Simulation summary

r2SCAN+rVV10 gives tetragonal Ag₃LiI₄ in No. 121 an average volume per atom of 33.8 Å3/atom.
DFT (r2SCAN) gives cubic ordered NiAl₁.₅In₀.₅ in No. 224 (remark: doubtful) a density of states within about 0.4 eV of the Fermi energy of 0.380 states/eV per atom.
DFT (PBEsol) predicts that Mg2STe in R3m (remark: without LO-TO splitting) has a highest Γ-point phonon frequency of 344 cm-1.
optB88-vdW gives monoclinic Sn₂HfS₅Se in No. 8 (-3% uniaxial strain parallel to [001]) an average volume per atom of 23.7 Å3/atom.
DFT (PBEsol) gives orthorhombic Mo₃ZrCN₃ in No. 38 (remark: without LO-TO splitting) a highest Γ-point phonon frequency of 696 cm-1.
MACE-MPA-0 (machine-learned potential) gives trigonal Ga₂Rh₂Ge in No. 164 a formation energy of -0.53 eV atom⁻¹.
DFT (PBEsol) predicts that rhombohedral ordered MgSe₀.₅Te₀.₅ in No. 160 (-3.6% equibiaxial strain in (0001)) (remark: without LO-TO splitting) has a highest Γ-point phonon frequency of 313 cm-1.
In experiments on unstrained RuAl (Pm-3m), the volume is 13.39 Å³/atom (diffraction). rev-vdW-DF2 predicts that B2 RuAl in Pm-3m (-2.4% uniaxial strain along [001]) has an average volume per atom of 13.3 Å3/atom.
DFT (r2SCAN) predicts that monoclinic SnAg₄Au in No. 12 has a formation energy of -0.01 eV atom⁻¹.
hybrid DFT (HSE06) gives triclinic AgCs₃F₆ in No. 2 (at p = 4 GPa) (remark: doubtful: the cells may be in different spin or electronic states, so their differences needn't come from the stated change) a calculated E_gap of 2.23 eV.
DFT (r2SCAN) predicts that cubic Ba₃PCl₃ in No. 221 has a formation energy of -2.34 eV atom⁻¹.
DFT (PBEsol) gives CdInGaSiO6 in R3 a formation energy of -1.91 eV atom⁻¹.
PET-MAD-S 1.6+D3(BJ) (machine-learned potential) predicts that rhombohedral ZnCd₄STe₄ in No. 160 has a wavenumber of the lowest-lying optical phonon at the Brillouin zone centre (negative if imaginary) of 21.20 cm-1.
DFT (r2SCAN) predicts that Be2Zn in Fd-3m has a calculated E_gap of 0.00 eV.
PET-OMat-S (machine-learned potential) predicts that hexagonal Sc₃Si in No. 194 has an average volume per atom of 19.9 Å3/atom.
DFT (LDA) gives rhombohedral Sc₂MgO in No. 160 an average volume per atom of 16.4 Å3/atom.
r2SCAN50 predicts that rhombohedral GaYSe₂ in No. 166 has a calculated E_gap of 3.19 eV.
PET-MAD-S 1.6 (machine-learned potential) predicts that rhombohedral AlGaPSb in No. 160 has a bulk modulus of 64 GPa.
DFT (PBEsol) predicts that tetragonal Cu₂RuNb in No. 123 (remark: without LO-TO splitting) has a highest Γ-point phonon frequency of 245 cm-1.
DFT (r2SCAN) predicts that rhombohedral PdCu₅ in No. 155 has an average volume per atom of 12.1 Å3/atom.
r2SCAN-L gives hexagonal AuAgNb in No. 194 an average volume per atom of 17.4 Å3/atom.
DFT (r2SCAN) gives trigonal ordered Si₀.₄₃₇₅Ge₀.₅₆₂₅ in No. 156 (+0.8% uniaxial strain parallel to [0001]) an average volume per atom of 21.6 Å3/atom.
LAK gives TaWTi2C4 in Pmm2 an average volume per atom of 11.1 Å3/atom.
MS2 gives SrLaPSe in R3m (+0.8% biaxial strain in the (0001) plane) an E_strain of 1.188 meV per atom and an average in-plane stress (tensile positive) of 0.844 GPa.
In the lab, unstrained TiSi2 (face-centred orthorhombic, Fddd) shows a band gap of 0 eV (a metal, no gap). r2SCAN+rVV10 predicts that C54 TiSi₂ in No. 70 (-0.8% equibiaxial strain in (100)) has a calculated E_gap of 0.00 eV.
hybrid DFT (HSE06) predicts that NbAu in Pmma has an average volume per atom of 17.2 Å3/atom.
DFT (PBEsol) predicts that hexagonal W₂N in No. 194 (-0.8% equibiaxial strain in (0001)) (remark: without LO-TO splitting) has a highest Γ-point phonon frequency of 586 cm-1.
N12 predicts that Sr2Rh in Fm-3m has a formation energy of 0.11 eV atom⁻¹.
r2SCAN+rVV10 predicts that orthorhombic V₂Mg₃O₈ in No. 64 (+0.5% equibiaxial strain in (100)) has an E_strain of 0.443 meV per atom and an average in-plane stress (tensile positive) of 1.301 GPa.
RPA@r2SCAN predicts that NiRhAl2 in P4/mmm has a formation energy of -0.82 eV atom⁻¹.
DFT (r2SCAN) predicts that MgIr2ZnGa2 in P-3m1 has an electrical resistivity at 300 K of 19.5 micro-ohm cm.
AM05 predicts that tetragonal Sn₄PdPt in No. 123 has a formation energy of -0.46 eV atom⁻¹.